Computed values

DFT (PBEsol) gives Cl substituting for C (next to 2 B and 1 C) in LiB3C3 in Amm2 (1 in 12) a lattice parameter a of 3.543 angstrom, a length of lattice vector b of 8.273 angstrom, a c-axis lattice parameter of 4.765 angstrom, an average of the 3 shortest interatomic distances from the doping site of 2.007 angstrom and a change in average atomic volume of 5.408 %. optB88-vdW predicts that Sb substituting for W in TaWSSe3 in P3m1 (1 in 4) (remark: doubtful: it includes the strain energy of another functional's geometry) has an energy of substitution of 3.48 eV. DFT (PBE) gives ordered Mg<sub>0.75</sub>Zn<sub>0.25</sub>O in R-3m a theoretical bandgap energy of 3.11 eV. Experiment gives undoped YNbO4 (monoclinic fergusonite, C2/c) a band gap of 4.55 eV (powder, UV-vis diffuse reflectance). DFT (PBE) gives a neutral H interstitial in YNbO4 in P2/c (24-atom cell) a theoretical largest spacing between adjacent energy levels near the Fermi level of 3.239 eV and a theoretical HOMO-LUMO energy gap ΔE<sub>HL</sub> of 0.102 eV. r2SCAN meta-GGA gives ordered Sn<sub>0.125</sub>Si<sub>0.875</sub> in P-43m (remark: doubtful: it includes the strain energy of another functional's geometry) a mixing energy relative to Si and Sn in the Fd-3m structure of 81.19 meV/atom. WC predicts that SSeW in R3m has an average electron effective mass of 0.53 m₀. HSE06+D3(BJ) predicts that a (110) film of ZnS (about 10 Å thick) has an ionization potential (IP) of 6.74 eV. r2SCAN meta-GGA predicts that V<sub>N</sub> (q = 0) (next to 3 Hf and 3 Zr) in HfN<sub>3</sub>Zr<sub>2</sub> in P2<sub>1</sub>/m (24-atom supercell) has a DOS within ~0.4 eV of E<sub>F</sub> of 0.336 states/eV per atom. r2SCAN+D4 gives V<sub>S</sub> (q = 0) (next to 1 Cd, 2 Mg and 1 Zn) in ordered Cd<sub>0.5</sub>Mg<sub>0.25</sub>Zn<sub>0.25</sub>S<sub>0.75</sub>Te<sub>0.25</sub> in Pm (32-atom supercell) a theoretical largest spacing between adjacent energy levels near the Fermi level of 1.992 eV and a theoretical HOMO-LUMO energy gap ΔE<sub>HL</sub> of 1.992 eV. DFT (PBE) predicts that the (010) surface of AgCuAl in Imm2 (7.9 Å film) has a DOS within ~0.2 eV of E<sub>F</sub> of 0.301 states/eV per atom. DFT (PBEsol) predicts that ordered PbS<sub>0.25</sub>Se<sub>0.5</sub>Te<sub>0.25</sub> in Pmm2 has a lattice parameter a of 4.335 angstrom, a length of lattice vector b of 6.172 angstrom and a c-axis lattice parameter of 8.724 angstrom. DFT (PBE) predicts that a (110)-oriented ordered W<sub>0.5</sub>Mo<sub>0.5</sub>GeSi surface in P4mm (9.3 Å thin film) has a vacuum work function of 4.30 eV. DFT (PBE) predicts that MgMn6Al3As3 in P-6m2 has a DOS within ~0.4 eV of E<sub>F</sub> of 0.662 states/eV per atom, a near-E<sub>F</sub> spin polarization of -8.81 % and a maximum site-projected spin moment of 2.174 μ_B. DFT (PBE) gives a neutral Ag-on-Cr antisite in AgCrSe2 in R3m (under +1% of biaxial strain in the (0001) plane, 28-atom cell) an avg. 1NN radial relaxation around the defect (+ outward, − inward) of 0.171 angstrom and a largest displacement of a host atom of 0.800 angstrom. DFT (PBEsol) predicts that Ge<sub>2</sub>Si<sub>4</sub>W<sub>3</sub> in Fmm2 has a DOS within ~0.2 eV of E<sub>F</sub> of 0.148 states/eV per atom. PBE+D3(BJ) gives a 2D sheet of O<sub>2</sub>PbSn in P4/nmm (5-layer) (remark: doubtful) a conduction band minimum below the vacuum level of 2.66 eV.